When V9Cu [Cmmm] is calculated with r²SCAN, the lattice constant a is 3.030 Å, the lattice constant b is 3.996 Å, the lattice constant c is 21.67 Å, the density is 6.609 g/cm³ and the mean distance to the nearest neighbour is 2.507 Å. We ran PBEsol on TiCoGe [P-62m] and found that its elastic constant C13 is 148.5 GPa, its elastic constant C33 is 279.2 GPa, its elastic constant C44 is 105.4 GPa, its largest spin moment on one atom is 0.132 μB, its Poisson's ratio (Hill average) is 0.297 and its longitudinal speed of sound in a polycrystal is 6.404 km/s. When Ni<sub>2</sub>Ge [P-62m, no. 189] is calculated with HISS+SOC, the theoretical band gap is 0.00 eV. In experiments on TaRu (Pm-3m), the volume is 16.19 Å³/atom (diffraction). When B2 TaRu [Pm-3m] is calculated with PBEsol, the volume is 15.5 Å³ per atom. When Na<sub>2</sub>ScPSe<sub>2</sub>S<sub>2</sub> [P2/m, no. 10] is calculated with HSE06, the mean electron mass is 0.26 electron masses. We ran r²SCAN on CrFeB<sub>8</sub> [Pmn2<sub>1</sub>, no. 31] (at a pressure of 8 GPa) and found that its volume is 7.0 Å³ per atom. When TaMnIr<sub>2</sub> [Pmmm, no. 47] ((001) biaxial strain, ε = -0.75%) is calculated with PBEsol (remark: not the ground state), the density of states within about 0.4 eV of the Fermi level is 0.805 states/eV per atom, the largest spin moment on one atom is 2.066 μB, the energy relative to the unstrained cell is 2.449 meV/atom and the mean in-plane stress, positive in tension is -3.530 GPa. We ran PET-OMat-S (machine-learned potential) on MnFePtNi [Pmmm, no. 47] and found that its volume is 11.9 Å³ per atom. We ran PBEsol+D3(BJ) on Ne [Fm-3m, no. 225] and found that its volume is 20.1 Å³ per atom. When CdCuZn2Se4 [I-42m] is calculated with AM05, the density of states within about 0.2 eV of the Fermi level is 0.588 states/eV per atom. We ran optB88-vdW on Zn<sub>2</sub>GaPN<sub>4</sub> [I-4, no. 82] and found that its theoretical band gap is 2.48 eV. We ran r2SCAN+D3(BJ) on C<sub>6</sub>N<sub>4</sub> [P2<sub>1</sub>/c, no. 14] (at a pressure of 8 GPa) and found that its volume is 11.2 Å³ per atom.